Simulation summary

## NaPb4B3N6 in Im-3m
DFT-PBEsol results
DOS near E_F (about ±0.4 eV): 0.123 states/eV per atom
G_H: 35.22 GPa
Hill-averaged Young's modulus: 92.53 GPa
elastic constant C11: 135.3 GPa
elastic constant C12: 56.42 GPa
elastic constant C44: 32.65 GPa

## orthorhombic In4Ga2PAs5 in Pmm2, arsenic-site germanium (site 3 of 5), sublattice concentration 1/10
hybrid DFT (HSE06) results
computed largest energy gap near the Fermi level: 0.289 eV
computed HOMO-LUMO energy gap ΔE_HL: 0.000 eV

## In2Ga3P3As2 in R3m, neutral Ga vacancy (site 3 of 3), 40-atom cell, from the pure elements
DFT (LDA) results
remark: doubtful: it includes the strain energy of another functional's geometry
defect formation enthalpy ΔH_f: 4.05 eV

## rhombohedral MgHg2Zn2Te5(11-20) surface in R3m, 8.9 Å thin film
hybrid DFT (HSE06) results
computed band gap: 2.02 eV

## hcp metallic silver in P6_3/mmc, manganese substitutional, sublattice concentration 1/36
GAM results
DOS near E_F (about ±0.4 eV): 0.278 states/eV per atom
spin polarization around the Fermi energy: -5.62 %
largest on-site spin moment: 4.267 μ_B

## YScCS in R3m, (11-20) surface, 3.6 Å film
EV93 results
valence band maximum below the vacuum level: 3.15 eV

## monoclinic Rb2CaSn2Se4 in C2/m
BEEF-vdW results
electron band mass: 0.35 m0

## tetragonal MgHg2Zn2Se5(100) surface in I-4m2, 8.3 Å thin film
MS-B86bl results
remark: doubtful: it includes the strain energy of another functional's geometry
surface formation energy: 0.18 J/m²

## tetragonal Ag2Cu3 in P4_2/m
DFT (LDA) results
DOS near E_F (about ±0.4 eV): 0.274 states/eV per atom

## tetragonal BaFeSi3(100) surface in I4mm, 10.6 Å thin film
hybrid DFT (HSE06) results
net magnetic moment μ: 0.45 μ_B/atom

## pyrite-type tin(IV) oxide in Pa-3, tin-site rhodium, sublattice concentration 1/16
DFT (r2SCAN) results
a-axis lattice constant: 5.088 Å
average distance from the dopant site to its 6 nearest neighbors: 2.018 Å
relative change in volume per atom: -0.761 %

## monoclinic CdHgMg3Se5 in Cm
DFT-PBEsol results
cell volume per atom: 27.1 Å3/atom

## KGaH2 in Cmcm
PET-OMat-S (machine-learned potential) results
lowest zone-center optical phonon frequency (negative if imaginary): 72.32 1/cm

## trigonal Fe4Co(10-10) surface in P-3m1, 6.3 Å thin film
DFT (r2SCAN) results
remark: doubtful
workfunction: 4.15 eV

## monoclinic Au2HgSiSSe3 in Cm
PBEsol+D3 results
remark: doubtful: it includes the strain energy of another functional's geometry
E_f: -0.16 eV/atom

## orthorhombic LiH2AsOF6 in Imma, neutral missing fluorine atom (site 1 of 2), 44 atoms/cell
AM05 results
remark: doubtful: differences from other cells or methods may come from unequal k-meshes, smearings or other settings
largest on-site spin moment: 0.418 μ_B

## monoclinic LaW8C9 in Cc, middle pair
BEEF-vdW results
DOS near E_F (about ±0.4 eV): 0.380 states/eV per atom

## monoclinic SnSi2Ge3 in P2_1, neutral tin-on-silicon antisite (site 2 of 2), 24 atoms/cell
DFT (LDA) results
DOS near E_F (about ±0.4 eV): 0.087 states/eV per atom

## rhombohedral PdRhSe3(10-10) surface in R-3, 5.5 Å thin film
DFT-PBEsol results
workfunction: 5.24 eV

## rhombohedral Sc8P3S4O in R-3m
DFT (r2SCAN) results
a-axis lattice constant: 7.292 Å
lattice parameter c: 18.06 Å

## tetragonal Rb4OBr2 in I4/mmm
hybrid DFT (HSE06) results
computed band gap: 1.73 eV

## PdNi4Cu3 in P2/c, Au substituting for Cu (site 1 of 2), 1 in 12
DFT-PBEsol results
DOS near E_F (about ±0.4 eV): 1.232 states/eV per atom
spin polarization around the Fermi energy: -44.05 %
cell spin magnetic moment: 7.774 μ_B
largest on-site spin moment: 0.507 μ_B

## orthorhombic Sc2Mo2Cr7Co in Cmm2, closely spaced dopants
hybrid DFT (HSE06) results
DOS near E_F (about ±0.4 eV): 0.584 states/eV per atom

## tetragonal KRh2P2 in I4/mmm
DFT (r2SCAN) results
a-axis lattice constant: 3.900 Å
lattice parameter c: 13.13 Å
ρ: 5.102 g cm⁻³
mean nearest-neighbor separation: 2.544 Å
minimum nearest-neighbour distance: 2.326 Å
observed: a = 3.884, c = 12.986 Å (diffraction)

## In4GaP4As in Imm2
AM05 results
electron band mass: 0.05 m0

## CaRhZn in Pnma, (010) surface, 8.7 Å film
hybrid DFT (HSE06) results
workfunction: 3.29 eV

## Zr6GeBi2 in P-62m
DFT-PBEsol results
elastic constant C33: 172.2 GPa
elastic constant C44: 62.69 GPa
Voigt-Reuss-Hill Poisson ratio ν_VRH: 0.297
longitudinal sound speed in the polycrystalline material: 4.653 km s⁻¹
transverse sound velocity v_t of the polycrystalline aggregate: 2.500 km s⁻¹
elastic-constant Debye temperature T_D: 296.4 K

## monoclinic Si2CGe(010) surface in Cm, 6.6 Å thin film
hybrid DFT (HSE06) results
computed smallest valence-to-conduction band gap at the same k-point: 0.935 eV

## monoclinic Sc5MoN6 in C2/m
DFT (r2SCAN) results
a-axis lattice constant: 5.443 Å
b: 9.415 Å
lattice parameter c: 5.448 Å

## monoclinic Ta9Nb2(110) surface in C2/m, 8.9 Å thin film
v2-sregTM results
workfunction: 4.21 eV

## monoclinic Ta3RuSe8 in Cm, neutral interstitial tantalum, 24-atom supercell, referenced to the pure elements
MS-B86bl results
remark: doubtful: it includes the strain energy of another functional's geometry
defect formation enthalpy ΔH_f: 0.70 eV

## hexagonal Mg6YAg4 in P-6m2, magnesium-site indium (13-fold site), sublattice concentration 1/18
DFT (LDA) results
remark: doubtful: it includes the strain energy of another functional's geometry
substitution energy: -0.04 eV